Simulation summary

crystal & symmetry & system & theory & result & experiment \\
\hline
monoclinic Cu$_2$ZnGeTe$_3$S & Cm & ε_[010] = +2.4%, uniaxial & DFT-r2SCAN & unit-cell parameter a 8.231 Å; unit cell dimension b 8.502 Å; unit cell dimension c 7.024 Å; density 5.634 g/cm3; mean NN distance 2.412 Å; min. S–1NN distance 2.280 Å & - \\
hexagonal Zr$_6$PtSi$_2$ & P$\bar{6}$2m & - & DFT-r2SCAN & unit-cell parameter a 7.581 Å; unit cell dimension c 3.624 Å; density 7.352 g/cm3; mean NN distance 2.800 Å & - \\
Si2SnGe & Cc & +1% uniaxial strain along [001] & DFT-HSE06 & unit-cell parameter a 8.181 Å; unit cell dimension b 8.152 Å; unit cell dimension c 7.097 Å; density 4.268 g/cm3; mean NN distance 2.437 Å; min. Ge–1NN distance 2.415 Å & - \\
V2Al & Cmcm & - & DFT-r2SCAN & unit-cell parameter a 4.251 Å; unit cell dimension b 9.386 Å; unit cell dimension c 4.161 Å; density 5.156 g/cm3; mean NN distance 2.554 Å & - \\
Li3BN2 & P42/mnm & - & DFT-PBEsol & unit-cell parameter a 4.634 Å; unit cell dimension c 5.142 Å; density 1.794 g/cm3; mean NN distance 1.696 Å; min. B–1NN distance 1.346 Å; maximum first-shell B–neighbour separation r$_{max}$ 1.346 Å & a = 4.644, c = 5.259 Å (diffraction); Li3BN2 (α, tetragonal, P42212): density = 1.75 g/cm³ (experimental density) \\
orthorhombic Ti$_3$In & Fmmm & - & DFT-r2SCAN & unit-cell parameter a 5.726 Å; unit cell dimension b 5.729 Å; unit cell dimension c 8.780 Å; density 5.960 g/cm3; mean NN distance 2.863 Å; mean Ti–neighbor distance (12 nearest neighbors) 2.945 Å & - \\
D022 niobium trialuminide & - & - & DFT-r2SCAN & unit-cell parameter a 3.834 Å; unit cell dimension c 8.578 Å; density 4.579 g/cm3; mean NN distance 2.711 Å & a = 3.845, c = 8.601 Å (D0_22); NbAl3 (DO22, I4/mmm): density = 4.5 g/cm³ (approximate) \\
CuGaCl4 & I-4 & +2% biaxial strain in the (001) plane & DFT-r2SCAN & unit-cell parameter a 5.568 Å; unit cell dimension c 9.966 Å; density 2.956 g/cm3; mean NN distance 2.217 Å; min. Ga–1NN distance 2.197 Å; maximum first-shell Ga–neighbour separation r$_{max}$ 2.197 Å & - \\
tetragonal MgAl$_2$Se$_4$ & I$\bar{4}$2m & biaxial ε$_∥$ = +1.5%, (001) plane & DFT-r2SCAN & unit-cell parameter a 5.544 Å; unit cell dimension c 11.70 Å; density 3.642 g/cm3; mean NN distance 2.444 Å; min. Mg–1NN distance 2.571 Å; maximum first-shell Mg–neighbour separation r$_{max}$ 2.571 Å & - \\
monoclinic YAgSe$_2$ & C2/m & biaxial ε$_∥$ = -1%, (010) plane & DFT-r2SCAN & unit-cell parameter a 15.42 Å; unit cell dimension b 4.219 Å; unit cell dimension c 7.145 Å; density 5.686 g/cm3; mean NN distance 2.691 Å; min. Y–1NN distance 2.859 Å & unstrained YAgSe2 (orthorhombic, AgErSe2 type, P212121): density = 5.79 g/cm³ (X-ray density) \\
monoclinic MoSTe & Cm & - & r2SCAN+D3(BJ) & unit-cell parameter a 13.88 Å; unit cell dimension b 3.350 Å; unit cell dimension c 10.07 Å; density 6.430 g/cm3; mean NN distance 2.502 Å; conventional-cell β 122.2 ° & - \\
AlInGa2S4Se2 & P1 & - & DFT-HSE06 & unit-cell parameter a 6.666 Å; unit cell dimension b 6.684 Å; unit cell dimension c 6.757 Å; density 3.864 g/cm3; mean NN distance 2.328 Å; min. Se–1NN distance 2.320 Å & - \\